NaCl-type LuN (-0.8% biaxial strain in the (001) plane) was studied in PBEsol (remark: without LO-TO splitting), where its top zone-centre optical mode equals 247 cm⁻¹. In the lab, LuN (Fm-3m) shows a highest zone-centre phonon of 273 cm⁻¹ (film, far-infrared FTIR).

A sheet of GaTe (+3% biaxial strain in its plane) was studied in SevenNet-l3i5+D3(BJ) (machine-learned potential) (remark: without LO-TO splitting), where its top zone-centre optical mode equals 253 cm⁻¹.

Within LDA, a 2D slab of ordered W0.5Mo0.5S2 (remark: without LO-TO splitting) is found to have a top zone-centre optical mode of 466 cm⁻¹.

Within CHGNet 0.3.0 (machine-learned potential), TaNbO4 (space group Cmmm) (remark: without LO-TO splitting) is found to have a top zone-centre optical mode of 474 cm⁻¹.

corundum-type In2O3 (space group R-3c) was studied in PBE (remark: without LO-TO splitting), where its top zone-centre optical mode equals 566 cm⁻¹. As measured, In2O3 (R-3c) has a highest zone-centre phonon of 590.3 cm⁻¹ (powder, room-temperature Raman scattering).

Within PBE, BaSrHfPbO6 (space group F-43m) (remark: without LO-TO splitting) is found to have a top zone-centre optical mode of 745 cm⁻¹.

Li2Mn3TaO8 (space group C2/m) was studied in PET-OMat-S (machine-learned potential) (remark: without LO-TO splitting), where its top zone-centre optical mode equals 712 cm⁻¹.

TiMoN (space group P3m1) was studied in PET-OMat-S (machine-learned potential) (remark: without LO-TO splitting), where its top zone-centre optical mode equals 577 cm⁻¹.